Simulation summary

formula; space group; case; expt.; functional; remark; theoretical band gap [eV]
Sm4GaSbS9; Aea2; r²SCAN-relaxed geometry; band gap 2.23 eV (orthorhombic); G0W0 from r2SCAN; 4f levels left out; 3.50
wurtzite AlN; -; -; band gap 6.2 eV (wurtzite, 300 K, direct); DFT-HSE06; -; 5.61
Sr2CuO2Cl2; I4/mmm; -; optical gap 2.0 eV (roughly, at the peak of the charge-transfer exciton, at an unstated temperature, from the optical absorption spectrum); PBE0; -; 3.50
Cs2HgSe2; Pbam; -; band gap 2.9 eV (powder, diffuse reflectance); PBE0; -; 3.46
monoclinic Cu2GeS3; -; r²SCAN-relaxed geometry; band gap 1.65 eV (powder, 295 K, quantum-efficiency edge); PBEsol with ACBN0's U's; -; 0.75
Tl6SeI4; P4/mnc; -; band gap 1.86 eV (tetragonal, direct); BEEF-vdW; -; 1.93
alpha-SbO2; -; -; band gap 3.26 eV (powder, UV-vis absorption at room temperature); DFT-HSE06; -; 3.31
TbMnO3; Pnma; -; smallest direct gap 1.7 eV (single crystal, 295 K, ellipsometry); DFT (LDA); 4f levels left out; 0.00
ilmenite FeTiO3; R-3; on the r2SCAN+U structure; -; HISS; -; 3.63
Bi2ZnB2O7; Pba2; -; Bi2ZnB2O7 (phase not stated): band gap 3.03 eV; B3LYP; -; 4.19
Tl2Cu2SnS4; Ibam; -; band gap 1.4 eV (powder); r2SCANh; -; 1.09
AlBr3; P2_1/c; -; -; SCAN; -; 4.68
ordered In0.5Al0.5P; I-42d; r²SCAN-relaxed geometry; In0.5Al0.5P (zincblende random alloy, F-43m): smallest direct gap 2.6 eV (film, low-temperature optical absorption); LAK; -; 2.41
K2CuGa3Se6; C2/c; on the r2SCAN+rVV10 structure; -; DFT-HSE06; -; 2.41
yellow-phase CsSnI3; -; -; -; DFT-HSE06; -; 2.72
Tl3AsS4 fangite; -; -; band gap 1.8 eV; DFT-HSE06; -; 2.67